First-principles data

We ran SevenNet-l3i5 (machine-learned potential) on SmOCl in R3̄m and found that its mean atomic volume is 22.4 Å³/atom. As measured, SmOCl (P4/nmm) has a volume of 17.76 Å³/atom (diffraction).
We ran DFT-r2SCAN on Cs₄RbAuO₂S in P4/mmm and found that its stiffness matrix element C33 is 56.88 GPa, its stiffness matrix element C44 is 5.88 GPa, its ν (Hill average) is 0.327, its polycrystalline P-wave velocity is 2.764 km/s, its S-wave velocity of the polycrystalline material is 1.400 km/s and its θ_D from elastic constants is 141.7 K.
When NaCl-type SnTe (under uniaxial strain of +0.5% in the [111] direction) is calculated with TM, the E(ε) − E(0) is 0.016 meV per atom and the tension-positive uniaxial stress is 0.185 GPa.
We ran r2SCAN+D3(BJ) on LiAgAl₂Se₄ in I4̄ and found that its calculated band gap is 2.69 eV.
We ran Stillinger-Weber (force field) on ordered ZnSe₀.₈Te₀.₂ in P3m1 and found that its G_VRH is 31.45 GPa, its aggregate Young's modulus Y (VRH) is 82.71 GPa, its stiffness matrix element C11 is 137.1 GPa, its stiffness matrix element C12 is 62.53 GPa, its stiffness matrix element C13 is 44.98 GPa and its stiffness matrix element C33 is 102.9 GPa.
We ran DFT-r2SCAN on SrNiPdSi in P3̄m1 and found that its E_form is -0.59 eV per atom.
We ran MACE-MPA-0 (machine-learned potential) on Nb₂Co₃NiSi₆ in R3m and found that its bulk modulus is 176 GPa.
We ran r2SCAN+rVV10 on SrAlB₂O₆ in R3̄ and found that its calculated band gap is 0.00 eV.
We ran EAM (force field) on FeCo₈ in I4/mmm (under uniaxial strain of -2% in the [110] direction) and found that its E(ε) − E(0) is 0.631 meV per atom and its tension-positive uniaxial stress is -1.003 GPa.
When PuIn2 in Fd-3m is calculated with MACE-MPA-0 (machine-learned potential), the mean atomic volume is 25.7 Å³/atom.
When Hf₄Ni₄TlInSb₂ in I4̄ is calculated with PET-OMat-S+D3(BJ) (machine-learned potential), the bulk modulus is 135 GPa.
We ran DFT-r2SCAN on Mn₄NbGa₃ in I4/mmm and found that its density of electronic states g(E) within roughly 0.2 eV on either side of the Fermi level is 0.390 states/eV per atom, its spin polarization ratio near the Fermi energy is -5.45 % and its maximum site-projected spin moment is 3.429 μB.
We ran RPA@r2SCAN on TaIr₃ in I4/mmm and found that its E_form is -0.66 eV per atom.
We ran DFT-HSE06 on wurtzite BP and found that its calculated band gap is 1.67 eV. In experiments on BP (adamantine, F-43m), the band gap is 2.0 eV (300 K).
When C₂N₂Te in Cmce is calculated with r2SCAN+rVV10, the calculated direct band gap is 3.359 eV.
We ran DD-RSH-CAM on Na2CdGeO4 in I-4 and found that its calculated direct band gap is 5.795 eV.